First-principles data

Crystal  Space group  Case  experimental value  Functional  Remark  Result
monoclinic lanthanum orthotantalate  P2/c  +1% strain along [001], no Poisson relaxation  -  DFT-r2SCAN  -  hole effective mass (harmonic mean over directions) 1.910 m0; strain-induced change in total energy 1.130 meV atom⁻¹; σ$_{uniaxial}$ (tensile > 0) 2.612 GPa
rhombohedral Hf$_3$SSe$_5$  R3  -  -  r2SCAN+D3(BJ)  doubtful  hole effective mass (harmonic mean over directions) 0.348 m0
hexagonal lead monotelluride  P6$_3$/mmc  -4.5% (0001) biaxial strain  unstrained PbTe (Fm-3m): volume = 33.73 Å³/atom (diffraction)  CHGNet 0.3.0 (machine-learned potential)  -  V/N 34.2 Å3/atom
trigonal HgMg$_7$S$_6$Te$_2$  P3m1  -  -  SevenNet-0 (machine-learned potential)  -  C$_{44}$ 14.58 GPa; Poisson's ratio (Hill) 0.338; speed of sound (longitudinal, polycrystalline) 4.536 km/s; isotropic aggregate V$_S$ 2.244 km/s; θ$_D$^el 252.6 K
orthorhombic Sn$_2$SSe  Pmn2$_1$  -  -  rev-vdW-DF2  -  d$_{max}$ from S to its first coordination shell 2.712 Å
orthorhombic Cd$_2$ZnSe$_3$  Imm2  -  Cd2ZnSe3 (alloy, P63mc): band gap = 1.99 eV (295 K, photoluminescence)  DFT-r2SCAN  -  calculated lowest direct bandgap 1.194 eV
orthorhombic PtNi$_3$  Pmmm  -  -  DFT-PBEsol  -  N(E) within ~0.2 eV of E$_F$ 1.555 states/eV per atom; average v$_F$ 2.349 10⁵ m/s; spin polarization near E$_F$ -71.43 %; maximum local spin moment 0.735 μB
SbVO4  Cmmm  -  -  DFT-PBEsol  -  N(E) within ~0.2 eV of E$_F$ 0.520 states/eV per atom; spin polarization near E$_F$ 82.24 %
cubic SrSnO3  Pm-3m  on the lattice of BaSnO3  -  DFT-PBE  doubtful  hole effective mass (harmonic mean over directions) 1.047 m0
orthorhombic BiSb$_3$SeTe$_5$  Imm2  +1.5% (001) biaxial strain  -  vdW-DF-cx  -  N(E) within ~0.2 eV of E$_F$ 0.562 states/eV per atom
rock-salt rubidium iodide  -  -  static permittivity = 5 (NaCl structure, 350 K)  DFT (LDA)  -  ε$_s$ 4.9
C15 ZrW$_2$  -  +1.5% (001) biaxial strain  -  PET-MAD-S 1.6 (machine-learned potential)  -  strain-induced change in total energy 7.219 meV atom⁻¹; ⟨σ$_∥$⟩ (tension positive) 4.146 GPa